Computed values

* chalcopyrite copper thiogallate [I4̄2d, tetragonal], (110) surface, 5.6 Å slab: PBE calculated band gap Eg 1.1 eV [experiment: bulk CuGaS2 (chalcopyrite, I-42d): band gap = 2.4 eV]
* Ge₃Si₃N₈ [Pm, monoclinic]: PBEsol+D3 calculated band gap Eg 3.2 eV
* GeSiO₄ [P321, trigonal]: MS2 calculated band gap Eg 4.0 eV
* TlBiTe₂ (thallium bismuth ditelluride) [R3̄m, rhombohedral], (112̄0) surface, 4.5 Å slab: PBE calculated band gap Eg 1.0 eV
* CsRb3IrCuC4 [P3m1]: HSE06 calculated band gap Eg 1.3 eV
* CdYO2Br [P21/m]: BLYP calculated band gap Eg 2.4 eV
* InCu₃O₂ [R3̄m, rhombohedral]: RPBE calculated band gap Eg 0.0 eV
* α-germanium(II) selenide, freestanding sheet, 3-layer stack: rev-vdW-DF2 calculated band gap Eg 0.9 eV [experiment: GeSe (Pnma): band gap = 1.26 eV (nanostructure, 4 layers, diffuse reflectance)]